Task: estimate the PET-OMat-S (machine-learned potential) result for orthorhombic strontium hafnate (Pnma, no. 62) (ε$_{biax}$ = +1.2% in the (001) plane).
Answer: volume 14 Å³/atom

Task: estimate the PBEsol result for HfZr3Se8 (Cmmm).
Answer: volume 23 Å³/atom

Task: estimate the PBEsol result for monoclinic WSi$_3$O$_8$ (C2, no. 5).
Answer: volume 16 Å³/atom

Task: estimate the PBE result for tetragonal Si$_2$CGe (P$\bar{4}$m2, no. 115) (uniaxial strain ε = -2% along [100]).
Answer: volume 15 Å³/atom

Task: estimate the MACE-MPA-0 (machine-learned potential) result for L12 Ni$_3$Au.
Answer: volume 13 Å³/atom

Q: What does r2SCAN give for Al3NP2 (P3m1)?
A: The volume is 17 Å³/atom.

Task: estimate the LDA result for rhombohedral K$_4$BeAs$_2$ (R$\bar{3}$m, no. 166).
Answer: volume 31 Å³/atom
Experimentally, it has a volume of 34.33 Å³/atom (diffraction).

Q: What does r2SCAN give for cubic perovskite rubidium germanium iodide?
A: The volume is 41 Å³/atom.
In experiments on it, the volume is 43.07 Å³/atom (diffraction).

Task: estimate the LDA result for rhombohedral antimony selenide (R$\bar{3}$m, no. 166).
Answer: volume 26 Å³/atom
Measurements on Sb2Se3 (Pnma) find a volume of 27.09 Å³/atom (diffraction).

Task: estimate the SevenNet-l3i5+D3(BJ) (machine-learned potential) result for rhombohedral ScAgSe$_2$ (R3m, no. 160).
Answer: volume 23 Å³/atom

Task: estimate the GFN1-xTB (tight binding) result for zinc blende copper(I) bromide.
Answer: volume 24 Å³/atom
Measurements on CuBr (F-43m) find a volume of 23.03 Å³/atom (diffraction).

Task: estimate the PBEsol result for rock salt germanium selenide.
Answer: volume 21 Å³/atom
Experimentally, GeSe (Pnma) has a volume of 22.57 Å³/atom (diffraction).

Task: estimate the LDA result for α-cesium chloride (Pm$\bar{3}$m, no. 221) (P = 0.5 GPa).
Answer: volume 31 Å³/atom
In experiments on CsCl (Pm-3m) at ambient pressure, the volume is 35.04 Å³/atom (diffraction).

Task: estimate the PET-MAD-S 1.6 (machine-learned potential) result for dhcp gold (uniaxial strain ε = -1.5% along [0001]).
Answer: volume 18 Å³/atom
As measured, unstrained Au (Fm-3m) has a volume of 16.96 Å³/atom (diffraction).

Task: estimate the PET-MAD-S 1.6 (machine-learned potential) result for rock salt lanthanum arsenide (ε$_{biax}$ = -1.5% in the (110) plane).
Answer: volume 29 Å³/atom
As measured, unstrained LaAs (Fm-3m) has a volume of 29.09 Å³/atom (diffraction).

Task: estimate the PET-MAD-S 1.6 (machine-learned potential) result for monoclinic KH$_2$PO$_3$Te (Cm, no. 8) (uniaxial strain ε = -1.2% along [010]).
Answer: volume 17 Å³/atom

Q: What does PBEsol give for tetragonal Co$_3$Cu$_3$Cd$_2$N$_2$ (P$\bar{4}$m2, no. 115)?
A: The volume is 11 Å³/atom.

Task: estimate the PBEsol result for VTiC2 (P-6m2).
Answer: volume 11 Å³/atom

Task: estimate the r2SCAN result for WMo (Cmmm).
Answer: volume 16 Å³/atom

Task: estimate the PBEsol result for Cd5Se4Te (C2/m) (at 0.5 GPa).
Answer: volume 23 Å³/atom

Task: estimate the PBEsol result for hexagonal hafnium nitride (HfN) (P6$_3$/mmc, no. 194) (uniaxial strain ε = -1.2% along [0001]).
Answer: volume 11 Å³/atom
When unstrained HfN (Fm-3m) is measured, the volume is 11.53 Å³/atom (diffraction).

Task: estimate the PBEsol result for tetragonal copper(II) sulfide (CuS) (P4$_2$/mmc, no. 131).
Answer: volume 17 Å³/atom
As measured, CuS (P63/mmc) has a volume of 17.01 Å³/atom (diffraction).

Task: estimate the non-SCC DFTB (tight binding) result for trigonal silica (SiO$_2$) (P3$_1$21, no. 152) (P = 9 GPa).
Answer: volume 10 Å³/atom
In experiments on SiO2 (P3221) at ambient pressure, the volume is 12.58 Å³/atom (298 K, diffraction).

Task: estimate the LDA result for monoclinic ZrTa$_3$Si$_4$ (Pm, no. 6).
Answer: volume 15 Å³/atom